DFT (PBEsol) predicts that Rb₂AgAuTe₂ (No. 187) has a cell volume per atom of 33.1 Å³/atom.

Experiment gives WSe2 (P63/mmc) a volume of 20.26 Å³/atom (diffraction). r2SCAN+D3(BJ) gives 2H-tungsten diselenide a cell volume per atom of 20.5 Å³/atom.

TPSS gives CoNiAg (No. 107) a density of states N(E) averaged over approximately EF ± 0.2 eV of 0.882 states/eV per atom, a mean Fermi speed of 2.709 10⁵ m/s, a spin polarisation near the Fermi level of -63.57 % and a largest single-site spin moment (m_max) of 1.799 μ_B.

DFT (r2SCAN) gives LaAuGa₆ (No. 123) (under an applied pressure of 15 GPa) (remark: without LO-TO splitting) a highest Γ-point phonon frequency of 307 cm-1.